Cu3Ge5P6 (I-43m, cubic) was studied in r²SCAN+rVV10, where its cell volume per atom equals 17.6 Å^3/atom.

RaSiO3 (P-1, triclinic) was studied in r2SCAN, where its Debye sound velocity equals 2.11 km/s, its highest acoustic velocity v_max over all propagation directions equals 4.55 km/s, its min. single-crystal sound speed (all directions) equals 1.32 km/s, its acoustic impedance Z (polycrystal) equals 22.9 MRayl and its Cahill's glass limit of the phonon thermal conductivity at room temperature equals 0.61 W/(m·K).

PdTl (P63/mmc) was studied in r²SCAN, quasi-harmonic to first order, where its α_V/3 at room temperature (r2SCAN) equals 15.5 ppm/°C, its average linear thermal expansion coefficient from 300 to 1000 K calculated with r2SCAN equals 15.7 ppm/°C, its r2SCAN Grüneisen parameter γ at room temperature equals 2.04 and its thermal pressure coefficient αK_T at room temperature calculated with r²SCAN equals 3.85 MPa/K.

BaTiSi2O7 (P4/mbm, tetragonal) was studied in r2SCAN, where its net magnetic moment μ equals 0.00 μB/atom.

AlHSe (P4_2/mmc, tetragonal) was studied in r2SCAN, where its formation energy per atom equals -0.58 eV atom⁻¹.

CuAlTe2 (Pmc21) was studied in r²SCAN+rVV10, where its formation energy per atom equals -0.39 eV atom⁻¹.

Within HSE06, cesium zinc tin sulfide (Cs2ZnSnS4) (C2/c, monoclinic) is found to have a calculated bandgap energy of 2.57 eV.

Within r²SCAN+rVV10, Hg2W3MoSe6S2 (P-3m1, trigonal) is found to have a cell volume per atom of 21.0 Å^3/atom.

Within r²SCANh, NiGe2SiO7 (P1, triclinic) is found to have a calculated bandgap energy of 4.57 eV.

the intermetallic SrCo2Al9(001) surface (I4_1/amd, tetragonal) (no spin) was studied in r2SCAN, where its surface energy γ equals 1.03 J/m2.

silver magnesium tin telluride (Ag2MgSnTe4) (I-4, tetragonal) (temperature: 300) was studied in r2SCAN, where its c-axis lattice thermal conductivity at room temperature from the Boltzmann transport equation with r2SCAN equals 1.37 W/(m·K).

Within r²SCAN+rVV10, (C2H6)(CH4)(HCl)2(PCl2F) (P-1, triclinic) is found to have a bulk elastic modulus of 6 GPa.

Within rev-vdW-DF2, IrC3O3Cl (Pma2, orthorhombic) is found to have a volumetric mass density of 3.71 g cm⁻³ and an energy above the convex hull of competing phases of 176 meV/atom.

lithium vanadium iron germanide (LiVFeGe) (F-43m, cubic) was studied in r2SCAN, where its cell volume per atom equals 12.0 Å^3/atom.

AlSiTe (R-3m, rhombohedral) was studied in r²SCAN+rVV10, where its shear modulus equals 22 GPa and its Young modulus equals 55 GPa.

bismuth oxide (Bi2O3) (P-42_1c, tetragonal) was studied in r2SCAN, where its bulk elastic modulus equals 35 GPa. Experiment gives it a bulk modulus of 38 GPa (powder, synchrotron X-ray diffraction in a diamond anvil cell).